First-principles data

According to PBEsol, RaP2O6 in P-31m has a mean electron mass of 0.48 electron masses. At the HSE06 level, lanthanum stannate in Fd-3m (+1.5% [110] uniaxial strain) shows a calculated band gap of 4.37 eV. Experiment gives unstrained La2Sn2O7 (cubic, Fd-3m) an optical gap of 3.93 eV (hydrothermal powder, 13 nm crystallites, from absorption edge, UV-vis diffuse reflectance). At the rev-vdW-DF2 level, MgSn3O4 in P4mm shows a lowest optical phonon at the zone centre (negative if imaginary) of 34.54 cm⁻¹. At the PET-OMat-S (machine-learned potential) level, Mn2ZnGa in I4/mmm shows a bulk modulus of 89 GPa. According to r2SCAN-L, MgZn3Se3Te in Amm2 has a mean electron mass of 0.15 electron masses. At the LDA level, ordered Hg0.5Cd0.5Se0.5Te0.5 in P-4m2 (Pmm2 ordering, 33% unlike pairs) (remark: doubtful: it includes the strain energy of another functional's geometry) shows an energy relative to the P-4m2 order of -0.047 meV/atom. At the GW (G0W0@r2SCAN) level, C4H12I4N2 in P-1 (at 3 GPa) shows a calculated band gap of 3.52 eV. At the HSE06+D3 level, C8H6N2O2S4 in P-1 (at 1.5 GPa) shows a longest distance from N to its first shell of neighbours of 1.445 Å and a change in volume of -9.779 %. According to r²SCAN, MnPd3Ni4 in I4/mmm has a density of states within about 0.2 eV of the Fermi level of 0.798 states/eV per atom, a spin polarisation near the Fermi level of -63.11 %, a shear modulus (Hill average) of 80.88 GPa, a Young's modulus (Hill average) of 211.5 GPa, an elastic constant C11 of 253.6 GPa and an elastic constant C12 of 150.5 GPa. According to r²SCAN, InCu2BaSe3S in Cm (-3% [010] uniaxial strain) has a volume of 24.5 Å³ per atom. According to DD-r2SCANH, AlTaO4 in Cmc21 has a calculated smallest direct gap of 5.680 eV. According to SevenNet-l3i5 (machine-learned potential), Al4Ag2PtIr in P4mm has a bulk modulus of 115 GPa. At the PET-OMAD-S (machine-learned potential) level, ordered ZrPtSi0.25Ge0.75 in Pm shows a volume of 16.6 Å³ per atom. At the r²SCAN level, AgKO2 in Pmmm shows a volume of 15.7 Å³ per atom. At the r2SCAN+rVV10 level, PbSnPd6In4 in C2/m shows an energy of formation of -0.48 eV per atom. According to HSE12, AlN in Fm-3m (-3% uniaxial strain along [110]) has a calculated smallest direct gap of 8.121 eV, a hole mass (harmonic mean over directions) of 0.555 m_e, an energy relative to the unstrained cell of 15.13 meV/atom and a uniaxial stress, positive in tension of -20.39 GPa. As measured, AlN (F-43m) has a smallest direct gap of 5.93 eV (film, spectroscopic ellipsometry). At the r²SCAN level, CoFeCaC2 in I-4m2 shows an elastic constant C33 of 194.5 GPa, an elastic constant C44 of 35.35 GPa, a Poisson's ratio (Hill average) of 0.266, a longitudinal speed of sound in a polycrystal of 6.932 km/s, a transverse speed of sound in a polycrystal of 3.915 km/s and an elastic Debye temperature of 574.4 K. At the PET-MAD-S 1.6 (machine-learned potential) level, W4Ti in I4/m shows an elastic constant C44 of 106.1 GPa, a Poisson's ratio (Hill average) of 0.287, a longitudinal speed of sound in a polycrystal of 4.615 km/s, a transverse speed of sound in a polycrystal of 2.522 km/s and an elastic Debye temperature of 332.4 K. According to PET-OMat-S (machine-learned potential), InNi6Sb in P4/mmm has an energy of formation of -0.12 eV per atom. According to GFN1-xTB (tight binding), zirconium triselenide in P21/m ((001) plane strained biaxially by +2%) has an energy relative to the unstrained cell of 6.219 meV/atom and a mean in-plane stress, positive in tension of 2.197 GPa. At the RPA@r2SCAN level, AgAu in R-3m (remark: doubtful: it includes the strain energy of another functional's geometry) shows an energy relative to the P21/m structure of 12.95 meV/atom. At the HSE06 level, CuCaSr4 in P4/mmm shows a lowest optical phonon at the zone centre (negative if imaginary) of 31.03 cm⁻¹. According to HSE06+D3, CSe2 in Pnma has a volume of 33.3 Å³ per atom. At the PBEsol+DMFT level, V3TaTi2C4 in P-3m1 shows a largest lasting moment of a d shell in the paramagnet of 0.589 μB, a largest instantaneous moment of a d shell of 1.866 μB and a mass enhancement of the quasiparticles of 1.536. According to N12, Ga2Ni4TaSc in P-6m2 (remark: doubtful: it includes the strain energy of another functional's geometry) has an energy of formation of -0.52 eV per atom. According to r²SCAN, scotlandite (lead(II) sulfite) has an energy of formation of -1.45 eV per atom. As measured, PbSO3 (phase not stated) has a formation enthalpy of -669.9 kJ/mol (298 K). At the vdW-DF2 level, Ni6CrW in Pmm2 (-1% [010] uniaxial strain) shows a net moment of 0.00 μB per atom. At the HSE06 level, thallium(I) nitrite in P3121 ((0001) plane strained biaxially by +2.4%) shows a mean electron mass of 1.21 electron masses. At the vdW-DF2 level, NiRuSc2 in Fm-3m shows a density of states within about 0.2 eV of the Fermi level of 0.462 states/eV per atom and a mean Fermi velocity of 4.211 10⁵ m/s. At the PBEsol level, Nb2NiLaO7Cl in P4/mmm shows a density of states within about 0.4 eV of the Fermi level of 0.269 states/eV per atom, a spin polarisation near the Fermi level of -34.51 % and a largest spin moment on one atom of 0.473 μB. At the HSE06 level, CaFeNiSi2 in C2 (remark: doubtful: it includes the strain energy of another functional's geometry) shows an energy of formation of -0.28 eV per atom. At the PBEsol level, InAuZr in P-42m shows an energy of formation of -0.28 eV per atom.